First-principles data

Formula & Space group & System & Functional & Remark & Average volume per atom [Å3/atom] & experiment \\
\hline
TlAlO2 & P63/mmc & - & DFT (PBEsol) & - & 12.5 & TlAlO2 (R-3m): volume = 14.90 Å³/atom (diffraction) \\
Ba2AuSb & Fm-3m & +3% biaxial strain in the (001) plane & DFT-LDA & - & 33.7 & - \\
Ti$_{2}$Bi & I4/mmm & (100) biaxial strain, ε = +3% & HISS & - & 19.9 & - \\
ordered CaS$_{0.5}$Se$_{0.5}$ & R$\bar{3}$m & (0001) biaxial strain, ε = -1.5% & PET-OMAD-S (machine-learned potential) & - & 23.3 & - \\
CdI2-type silicon disulfide & - & - & PBEsol+D3 & - & 17.5 & SiS2 (I-42d): volume = 21.34 Å³/atom (diffraction) \\
TiNiSi$_{4}$ & C2/m & - & DFT-LDA & - & 14.2 & - \\
KTlCu$_{4}$Nb$_{2}$S$_{8}$ & Pm & - & r2SCAN+SOC & - & 23.5 & - \\
FeV & Pm$\bar{3}$m & (001) biaxial strain, ε = -2% & rSCAN & doubtful & 12.2 & unstrained FeV (Pm-3m): volume = 12.32 Å³/atom (diffraction) \\
LiAlS$_{2}$O$_{8}$ & C2/m & - & r2SCAN+D3(BJ) & - & 10.3 & - \\
Pt$_{2}$Te & P6$_{3}$/mmc & - & r2SCAN-L & - & 20.0 & - \\
tungstenite (tungsten disulfide) & P6$_{3}$/mmc & - & PET-OMAD-S+D3(BJ) (machine-learned potential) & - & 16.5 & volume = 17.68 Å³/atom (diffraction) \\
CuGaW$_{2}$O$_{8}$ & C2/c & - & MACE-MPA-0 (machine-learned potential) & - & 11.4 & - \\